Calculated properties

r²SCAN run on Bi2IrO6 in Pc finished: formation energy = -1.05 eV per atom
r²SCAN run on FeOSe in P2₁/c finished: formation energy = -0.58 eV per atom
r²SCAN+rVV10 run on InGaSeS₂ in Cmc2₁ finished: formation energy = -0.77 eV per atom
r²SCAN run on GdAl3(BO3)4 in R32 finished: formation energy = -3.07 eV per atom
r²SCAN run on ZrSnF₆ in Fm-3m finished: formation energy = -3.35 eV per atom
r²SCAN+rVV10 run on ordered Mg₀.₅Hg₀.₅Te in P-4m2 finished: formation energy = -0.58 eV per atom
r²SCAN run on PbCu2O2 in C2/c finished: formation energy = -0.79 eV per atom
r²SCAN run on AgCuS in Pnma finished: formation energy = -0.18 eV per atom
r²SCAN run on InAlO3 in P63/mmc finished: formation energy = -2.55 eV per atom
r²SCAN+U run on MnPtTeO₆ in P-31c finished: formation energy = -1.28 eV per atom
r²SCAN+rVV10 run on HgSnS in Cmcm finished: formation energy = -0.27 eV per atom
r²SCAN+U run on ZnScMo₃O₈ in Cc finished: formation energy = -2.28 eV per atom
r²SCAN run on CaP₂N₄ in Cc finished: formation energy = -0.97 eV per atom
r²SCAN run on reedmergnerite (NaSi₃BO₈) finished: formation energy = -2.86 eV per atom
r²SCAN run on PbTeO3 in P41 finished: formation energy = -1.22 eV per atom
r²SCAN+U+rVV10 run on CoS₂O₆F₂ in P-3 finished: formation energy = -1.64 eV per atom
r²SCAN run on LiYbO2 in I41/amd finished: formation energy = -2.91 eV per atom
r²SCAN+U run on ilmenite-type MgMnO₃ finished: formation energy = -2.39 eV per atom
r²SCAN+rVV10 run on CdZn4Te5 in P3m1 finished: formation energy = -0.51 eV per atom
r²SCAN+rVV10 run on SrIn₂As₂ in P6₃/mmc finished: formation energy = -0.80 eV per atom
r²SCAN run on GaAlO2 in R-3m finished: formation energy = -2.41 eV per atom
r²SCAN run on Sc₂ZrN₃ in Immm finished: formation energy = -2.15 eV per atom
r²SCAN+rVV10 run on Cs2LiNbS4 in P-1 finished: formation energy = -1.48 eV per atom
r²SCAN run on CaGaP in Pnma finished: formation energy = -0.94 eV per atom
r²SCAN run on CuIrF₆ in P-1 finished: formation energy = -1.73 eV per atom
r²SCAN run on Ca₃Hf₂ZrN₆ in C2/m finished: formation energy = -1.80 eV per atom
r²SCAN run on Mg₁₄CdZnO₁₆ in Pmmm finished: formation energy = -2.75 eV per atom
r²SCAN+rVV10 run on cotunnite (PbCl₂) finished: formation energy = -1.46 eV per atom; vs measured: formation enthalpy = -359.5 kJ/mol (at 298 K)
r²SCAN run on BaZr(PO4)2 in P-3m1 finished: formation energy = -3.07 eV per atom
r²SCAN run on Ca4PtO6 in R-3c finished: formation energy = -2.58 eV per atom
r²SCAN run on NaTbP₂S₆ in P-1 finished: formation energy = -1.09 eV per atom
r²SCAN+rVV10 run on LiBa₂GaS₄ in P2₁/m finished: formation energy = -1.85 eV per atom